DFT results

crystal	space group	case	functional	remark	result	expt.
ordered Ta0.2Nb0.8	R-3m	-	MACE-MPA-0 (machine-learned potential)	doubtful: it relaxed to a cell whose proportions differ from the given one's by over 8%	stiffness matrix element C44 43.55 GPa; Poisson's ratio (Voigt–Reuss–Hill average) 0.421; polycrystalline longitudinal sound velocity 4.578 km s⁻¹; transverse acoustic velocity vT in polycrystalline form 1.687 km s⁻¹; Debye temperature from elastic wave velocities 216.4 K	Ta0.2Nb0.8 (alloy, Im-3m): Debye temperature = 257 K (calorimetric, low-temperature specific heat)
BiTeF	P63mc	+1% biaxial strain in the (0001) plane	PET-MAD-S 1.6 (machine-learned potential)	without LO-TO splitting	highest-frequency Γ mode without LO–TO splitting 209 cm^-1	-
Hf3TaS6Se2	C2/m	-	optB88-vdW	-	volume per atom 22 Å³/atom	-
NiAs-type TiS	-	-	HSE06	without LO-TO splitting	highest-frequency Γ mode without LO–TO splitting 355 cm^-1	-
ordered Ba0.5Ca0.5Se	P4/mmm	-	HSE06	doubtful: it includes the strain energy of another functional's geometry	alloy formation enthalpy from the Fm-3m parent compounds BaSe and CaSe 109.6 meV atom⁻¹	-
Ti2Ge	I4/mcm	-	TM	-	formation enthalpy -0.7 eV atom⁻¹	-
Nb3CrC4	Pm-3m	-	LDA	-	minimum optical phonon frequency ω_min at the Γ point (imaginary modes negative) 175.9 cm^-1	-
Rb3RhH6	Fm-3m	uniaxially strained by -1.6% along [110]	HISS+SOC	-	calculated band gap 5.2 eV	-
CeHCl2	P63/mmc	-	r²SCAN+D3(BJ)	doubtful: the cell isn't fully relaxed	formation enthalpy -2.0 eV atom⁻¹	-
Ti3InN2	P63/mmc	-	TM	-	density of states within about 0.4 eV of the Fermi energy 0.520 states/eV per atom	-
Sr2AuCoSi2	P-4m2	-	HSE06	not the ground state	density of states within about 0.2 eV of the Fermi energy 0.381 states/eV per atom; spin polarisation near the Fermi level -0.14 %; maximum local spin moment 1.924 Bohr magnetons	-
PtGaSi	P4/nmm	-	SevenNet-0 (machine-learned potential)	doubtful: it relaxed to a cell whose proportions differ from the given one's by over 8%	VRH shear modulus G 21.81 GPa; isotropic Young's modulus in the Voigt–Reuss–Hill (VRH) scheme 62.02 GPa; stiffness matrix element C11 168.4 GPa; stiffness matrix element C12 108.4 GPa; stiffness matrix element C13 118.5 GPa; stiffness matrix element C33 161.4 GPa	-